{"compound": "calcio-olivine (dicalcium silicate)", "system": "(112) surface plane", "method": "r2SCAN meta-GGA", "surface energy [J/m2]": 1.19}
{"compound": "Ba7MgAs16S32", "space_group": "No. 1", "method": "DD-RSH-CAM with r2SCAN's spin-orbit coupling", "calculated band gap [eV]": 2.86}
{"compound": "Sc2Cu17(01-15)", "space_group": "No. 166", "method": "r2SCAN meta-GGA", "surface energy [J/m2]": 1.64}
{"compound": "Ni16InTi7O32", "space_group": "No. 215", "method": "HSE06 hybrid DFT", "energy of formation [eV/atom]": -2.11}
{"compound": "BiSbS3", "space_group": "No. 62", "method": "DD-RSH-CAM", "calculated band gap by DD-RSH-CAM [eV]": 1.51}
{"compound": "CaIn2Te4", "space_group": "No. 82", "method": "r2SCAN+rVV10", "net moment [μB/atom]": 0.00}
{"compound": "GdPd", "space_group": "Pm-3m", "method": "r2SCAN meta-GGA", "largest atomic moment [μB]": 7.12, "magnetisation [T]": 0.00, "size of the spin polarisation at Fermi level [%]": 0.00, "lead of parallel spins over the best other order [meV per magnetic atom]": -5, "measured": "GdPd (CrB type, Cmcm): saturation magnetisation 2.02 T (polycrystal, 3.95 K, vibrating sample magnetometer)"}
{"compound": "CaMg3Cd8Te12", "space_group": "P1", "method": "HSEsol", "energy of formation [eV/atom]": -0.73}
{"compound": "CdBe2S3", "space_group": "No. 43", "method": "r2SCAN+rVV10", "density [g/cm³]": 3.62, "energy above competing phases [meV/atom]": 59, "cohesive energy [eV/atom]": 4.08}
{"compound": "Sb10Se3", "space_group": "No. 166", "method": "r2SCAN+D4", "elongation of the equilibrium shape": 1, "flatness of the equilibrium shape": 2.18, "share of the equilibrium shape on its main form of face [%]": 51, "mean surface energy of the equilibrium shape [J/m²]": 0.31, "formation energy of a 5 nm particle [eV per atom]": -0.002}
{"compound": "NdAgSn(10-12)", "space_group": "No. 186", "method": "r2SCAN+rVV10", "surface energy [J/m2]": 1.23}
{"compound": "ordered HgTe0.5S0.5", "space_group": "No. 156", "method": "r2SCAN+rVV10", "density [g/cm³]": 7.74, "energy above competing phases [meV/atom]": 70, "cohesive energy [eV/atom]": 1.90, "states at Fermi level [per eV per atom]": 0.05}
{"compound": "TiSeS", "space_group": "P21/m", "method": "r2SCAN+D4", "volume [Å³/atom]": 21.1}
{"compound": "Ti3Zn2N(310)", "space_group": "No. 213", "method": "r2SCAN+rVV10", "surface energy [J/m2]": 2.39}
{"compound": "SrCu4As2(10-11)", "space_group": "No. 166", "method": "r2SCAN meta-GGA", "work function [eV]": 3.78}
{"compound": "La2Te2S(130)", "space_group": "No. 36", "method": "r2SCAN+rVV10", "ionization energy [eV]": 4.98}
{"compound": "Ba4Bi2O", "space_group": "No. 139", "method": "r2SCAN+rVV10", "calculated band gap [eV]": 0.84}
{"compound": "Fe2MnSi", "space_group": "Fm-3m", "system": "(110) surface, slab: large", "method": "learned potential, on a structure that it relaxed and DFT didn't", "adsorption energy of N by a learned potential, on a structure that it relaxed and DFT didn't [eV]": -1.08, "adsorption energy of O by a learned potential, on a structure that it relaxed and DFT didn't [eV]": -1.11, "adsorption energy of N less that of O by a learned potential, on a structure that it relaxed and DFT didn't [eV]": 0.031}
{"compound": "HgInAsSe", "space_group": "No. 160", "method": "r2SCAN+rVV10", "net moment [μB/atom]": 0.00}
{"compound": "chalcopyrite copper gallium sulfide", "space_group": "No. 122", "method": "HSE06 hybrid DFT", "volume [Å³/atom]": 18.9, "measured": "volume 18.72 Å³/atom (diffraction)"}
{"compound": "Nb5GaSn2(211)", "space_group": "No. 140", "method": "r2SCAN meta-GGA", "surface energy [J/m2]": 2.04}
{"compound": "Cu3Ga(20-21)", "space_group": "No. 194", "method": "r2SCAN meta-GGA", "surface energy [J/m2]": 1.42}
{"compound": "PdSi64", "space_group": "P-43m", "system": "(111) surface", "method": "r2SCAN meta-GGA", "remark": "may be polar", "surface energy [J/m2]": 1.61}
{"compound": "Zn2AlO2N", "space_group": "No. 36", "system": "point defect Mn_Al", "method": "derived from HSE06, and from the study of a defect (r2SCAN, against HSE06's band edges)", "distance of Mn's acceptor level from the nearer band edge [eV]": 0.13}